DFT results

Task: estimate the MS2 result for AlBNP in P3m1, No. 156 (remark: doubtful: it includes the strain energy of another functional's geometry).
Answer: ΔH<sub>f</sub> -0.88 eV atom⁻¹

Task: estimate the GGA-PBE result for Sr₂HfRuO₆ (strontium hafnium ruthenium oxide) in I4/m, #87.
Answer: ΔH<sub>f</sub> -2.76 eV atom⁻¹

Task: estimate the PET-MAD-S 1.6 (machine-learned potential) result for a sheet of HfSnS2Se2 in P2/m (1 layer) (remark: doubtful: it includes the strain energy of another functional's geometry).
Answer: ΔH<sub>f</sub> -1.04 eV atom⁻¹

Q: What does PET-OMAD-S (machine-learned potential) give for ZrTiC<sub>2</sub> in R-3m, No. 166?
A: The ΔH<sub>f</sub> is -0.88 eV atom⁻¹.

Task: estimate the PET-OMat-S (machine-learned potential) result for CoPtCu<sub>5</sub> in Cm, No. 8.
Answer: ΔH<sub>f</sub> 0.02 eV atom⁻¹

Task: estimate the DFT-LDA result for ilmenite-type LiAsO<sub>3</sub>.
Answer: ΔH<sub>f</sub> -1.90 eV atom⁻¹

Q: What does PET-OMat-S (machine-learned potential) give for Pb<sub>5</sub>S<sub>4</sub>Te in R-3m, No. 166?
A: The ΔH<sub>f</sub> is -0.51 eV atom⁻¹.

Q: What does GGA-PBE give for CdTl4As4Se in R3m?
A: The ΔH<sub>f</sub> is -0.01 eV atom⁻¹.

Q: What does MS2 give for Ga<sub>5</sub>N<sub>2</sub>Sb<sub>3</sub> in C2, No. 5 (remark: doubtful: it includes the strain energy of another functional's geometry)?
A: The ΔH<sub>f</sub> is -0.02 eV atom⁻¹.

Q: What does r2SCAN meta-GGA give for Co2NiRuSi8 in Pmm2?
A: The ΔH<sub>f</sub> is -0.38 eV atom⁻¹.

Q: What does RPBE give for SnGe<sub>2</sub>N<sub>4</sub> in Imma, No. 74 (remark: doubtful: it includes the strain energy of another functional's geometry)?
A: The ΔH<sub>f</sub> is 0.40 eV atom⁻¹.

Task: estimate the DFT-LDA result for Al<sub>2</sub>SnO<sub>5</sub> in Cmcm, No. 63.
Answer: ΔH<sub>f</sub> -2.77 eV atom⁻¹

Task: estimate the PET-MAD-S 1.6 (machine-learned potential) result for CaHfIrZn in F-43m.
Answer: ΔH<sub>f</sub> -0.38 eV atom⁻¹

Task: estimate the PBE+D3 result for CdHgZnTe3 in P1 (remark: doubtful: it includes the strain energy of another functional's geometry).
Answer: ΔH<sub>f</sub> -0.31 eV atom⁻¹

Q: What does PET-MAD-S 1.6+D3(BJ) (machine-learned potential) give for an ultrathin sheet of Ti<sub>2</sub>N<sub>2</sub>ClBr in Pmm2, No. 25 (layer number N = 1)?
A: The ΔH<sub>f</sub> is -1.77 eV atom⁻¹.

Q: What does PET-OMat-S (machine-learned potential) give for TiSnS2Se2 in P2/m (remark: doubtful: it includes the strain energy of another functional's geometry)?
A: The ΔH<sub>f</sub> is -0.70 eV atom⁻¹.

Q: What does PET-OMat-S (machine-learned potential) give for Fe<sub>7</sub>CoNi<sub>6</sub> in P4/mmm, No. 123?
A: The ΔH<sub>f</sub> is -0.05 eV atom⁻¹.

Q: What does PBE+D3(BJ) give for VHfS<sub>4</sub> in P2/m, No. 10?
A: The ΔH<sub>f</sub> is -1.27 eV atom⁻¹.

Q: What does GGA-PBE give for TaNbC in P3m1, No. 156 (remark: doubtful: it includes the strain energy of another functional's geometry)?
A: The ΔH<sub>f</sub> is -0.61 eV atom⁻¹.

As measured, InP (F-43m) has a formation enthalpy of -88.7 kJ/mol (298 K).
Task: estimate the r2SCAN meta-GGA result for zincblende InP.
Answer: ΔH<sub>f</sub> -0.38 eV atom⁻¹

Task: estimate the GGA-PBEsol result for Mn<sub>2</sub>Fe<sub>2</sub>Co in C2/m, No. 12.
Answer: ΔH<sub>f</sub> 0.09 eV atom⁻¹

Q: What does GGA-PBEsol give for Au<sub>2</sub>AlGa<sub>3</sub> in Pn-3m, No. 224?
A: The ΔH<sub>f</sub> is -0.29 eV atom⁻¹.

Q: What does r2SCAN meta-GGA give for HfZr<sub>4</sub> in P-6m2, No. 187?
A: The ΔH<sub>f</sub> is 0.00 eV atom⁻¹.

In the lab, SrMg2 (P63/mmc) shows a formation enthalpy of -21.4 kJ/mol.
Q: What does PBE+D3(BJ) give for SrMg<sub>2</sub> Laves phase (remark: doubtful: it includes the strain energy of another functional's geometry)?
A: The ΔH<sub>f</sub> is -0.09 eV atom⁻¹.

Q: What does r2SCAN meta-GGA give for MnCoFeNi<sub>5</sub> in P4/mmm, No. 123 (remark: doubtful: it includes the strain energy of another functional's geometry)?
A: The ΔH<sub>f</sub> is -0.05 eV atom⁻¹.

Task: estimate the GGA-PBEsol result for ScInN2 in C2/m (remark: doubtful: it includes the strain energy of another functional's geometry).
Answer: ΔH<sub>f</sub> -0.95 eV atom⁻¹

Q: What does PBE+D3(BJ) give for an ultrathin sheet of BiSbS<sub>2</sub>I<sub>2</sub> in Pmc2<sub>1</sub>, No. 26 (layer number N = 1)?
A: The ΔH<sub>f</sub> is -0.49 eV atom⁻¹.

Q: What does PBE+D3(BJ) give for SnGe<sub>2</sub>O<sub>6</sub> in C2/c, No. 15 (remark: doubtful: it includes the strain energy of another functional's geometry)?
A: The ΔH<sub>f</sub> is -1.48 eV atom⁻¹.

Task: estimate the GGA-PBE result for NaLaZr<sub>2</sub>O<sub>6</sub> in Cmmm, No. 65.
Answer: ΔH<sub>f</sub> -3.13 eV atom⁻¹

Experimentally, BP (cubic, F-43m) has a formation enthalpy of -27.6 kcal/mol (298 K).
Task: estimate the PBE+D3(BJ) result for wurtzite BP in P6<sub>3</sub>mc, No. 186 (remark: doubtful: it includes the strain energy of another functional's geometry).
Answer: ΔH<sub>f</sub> -0.46 eV atom⁻¹

Q: What does r2SCAN+D4 give for Bi<sub>2</sub>Sb<sub>2</sub>SeTe<sub>5</sub> in Pm, No. 6 (remark: doubtful: it includes the strain energy of another functional's geometry)?
A: The ΔH<sub>f</sub> is -0.22 eV atom⁻¹.

Q: What does r2SCAN meta-GGA give for Na3LiNb4O12 in C2?
A: The ΔH<sub>f</sub> is -2.70 eV atom⁻¹.